First-principles data

DFT (PBEsol) predicts that epsilon-FeSi-type nickel monosilicide ((001) plane strained biaxially by -2%) (remark: without LO-TO splitting) has a highest zone-center phonon frequency of 396 cm⁻¹. Experimentally, NiSi (Pnma) has a highest zone-centre phonon of 398 cm⁻¹ (film, Raman scattering at room temperature).
r2SCAN meta-GGA predicts that Mo4CrNb3 (P4/mmm) has a density of 9.307 g/cm³, a mean distance to the nearest neighbour of 2.726 Å, a lattice constant a of 3.167 Å, a lattice constant c of 12.71 Å and a mean distance from the Cr site to its 8 nearest neighbours of 2.671 Å.
DFT (PBEsol) gives rhombohedral tricalcium silicate (R3m) a lowest optical phonon at the zone centre (negative if imaginary) of 71.12 cm⁻¹, a mean electronic relative permittivity of 3.278, a long-wavelength refractive index (mean over directions) of 1.811 and a birefringence (extraordinary less ordinary index) of 0.003. When Ca3SiO5 (R3m) is measured, the refractive index is 1.718 (hatrurite, at 589 nm, along c) and the size of the birefringence is 0.006 (hatrurite, at 589 nm, approximate value, natural mineral).
PET-OMat-S (machine-learned potential) predicts that Li2CsAs (Pmmn) (remark: without LO-TO splitting) has a highest zone-center phonon frequency of 425 cm⁻¹.
DFT-LDA predicts that Cd4ZnHgSe6 (Cm) has a volume of 26.6 Å³ per atom.
rVV10 predicts that LaHAt2 (P63/mmc) has a theoretical band gap of 2.52 eV.
HSE12s+SOC gives TaNbRu (Fmmm) a density of states within about 0.2 eV of the Fermi level of 0.714 states/eV per atom.
DFT (PBEsol) predicts that CoMoEuP2 (I-4m2) (fixed EuFeCoP2 cell) has a mean distance to the nearest neighbour of 2.413 Å and a mean distance from the Mo site to its 4 nearest neighbours of 2.283 Å.
HSE06+D3(BJ) gives 3R-tungsten disulfide (uniaxially strained by +1.2% along [1-100]) a theoretical band gap of 1.55 eV. As measured, unstrained WS2 (3R, R3m) has an optical gap of 2.07 eV.
r2SCAN meta-GGA predicts that InY2SbO7 (Ama2) has a mean electron effective mass of 0.38 electron masses.
DFT (PBEsol) gives Ir2Ti (Cmmm) a resistivity at 300 K of 15.0 μΩ cm.
DFT (PBEsol) gives CdAgCl3 (P-31m) a volume of 24.1 Å³ per atom.